Computed values

r2SCAN run on MoW2Si6 (space group C222, orthorhombic) finished: states at Fermi level with spin-orbit coupling = 0.009 per eV per atom
r2SCAN+rVV10 run on PuNp2K2Se6 (space group C2/m, monoclinic) finished: states at the Fermi level per eV per atom of its element (Np 6d) = 0.055, states at the Fermi level per eV per atom of its element (Np 5f) = 0.51, states at the Fermi level per eV per atom of its element (Pu 6d) = 0.039, states at the Fermi level per eV per atom of its element (Pu 5f) = 1.05, states at the Fermi level per eV per atom of its element (Se 4p) = 0.081
r2SCAN+rVV10 run on La6SbSe2S3 (space group C2/m, monoclinic) finished: states at the Fermi level per eV per atom of its element (La 5d) = 0.65, states at the Fermi level per eV per atom of its element (La 4f) = 0.15, states at the Fermi level per eV per atom of its element (Sb 5s) = 0.002, states at the Fermi level per eV per atom of its element (Sb 5p) = 0.14, states at the Fermi level per eV per atom of its element (Se 4p) = 0.058, states at the Fermi level per eV per atom of its element (S 3p) = 0.043
r2SCAN+U run on PuOF (space group P4/nmm) finished: mean Bader basin volume (Pu) = 18.2 Å³, mean Bader basin volume (O) = 13.6 Å³, mean Bader basin volume (F) = 13.7 Å³
r2SCAN run on AcLa3H8 (space group Pm-3m, cubic) finished: states at the Fermi level = 0.30 per eV per atom
r2SCAN+rVV10 run on YTb3K4S8 (space group R-3m, rhombohedral) finished: formation energy = -2.20 eV/atom
r2SCAN run on GaAu2Sc3 (space group P4/mmm, tetragonal) finished: absorption of a small sphere in water (400 to 700 nm) = 21 μm²/μm³, absorption of a small sphere in water (700 to 1350 nm) = 7.0 μm²/μm³
r2SCAN run on Pt2IrCr (space group P4/mmm, tetragonal) finished: sizes of spin moments (with spin-orbit coupling, Cr) = 2.87 μB, sizes of spin moments (with spin-orbit coupling, Ir) = 0.26 μB, net spin moment (with spin-orbit coupling) = 2.55 μB per formula unit
r2SCAN+rVV10 run on Gd2Cs3Br9 (space group R-3c, rhombohedral) finished: mean Bader charge (Cs) = 0.87 e, mean Bader charge (Gd) = 1.97 e, mean Bader charge (Br) = -0.73 e
HSE06 run on ErCsSiS4 (space group P212121, orthorhombic) (remark: 4f levels left out) finished: calculated least direct gap = 4.00 eV
r2SCAN run on Hf4InN3 (space group P63/mmc, hexagonal) finished: calculated band gap = 0.00 eV
r2SCAN shifted to the HSE06 gap+SOC run on tetragonal BiOBr finished: refractive index at 589 nm (across c) = 2.79, refractive index at 589 nm (along c) = 2.49 [expt.: BiOBr (layered BiOBr, P4/nmm): refractive index = 2.2 (nanostructure, at 1550 nm, in the basal plane, spectral ellipsometry)]
r2SCAN run on RuScSb (space group P-62m, hexagonal) finished: quadrupole coupling size (Ru) = 15.3 MHz, highest NQR line (Ru) = 4.28 MHz
r2SCAN run on In12AgLa4 (space group Im-3m, cubic) finished: elastic constant (C11) = 96.5 GPa, elastic constant (C12) = 39.6 GPa, elastic constant (C44) = 35.6 GPa
r2SCAN run on Mo2TiC2 (space group C2/c, monoclinic) finished: elastic constant (C44) = 155 GPa, elastic constant (C55) = 202 GPa, elastic constant (C66) = 127 GPa, elastic constant (C15) = -43.1 GPa, elastic constant (C25) = 8.5 GPa, elastic constant (C35) = 9.3 GPa
r2SCAN run on W5V5Si6 (space group Cm, monoclinic) finished: bulk modulus = 245 GPa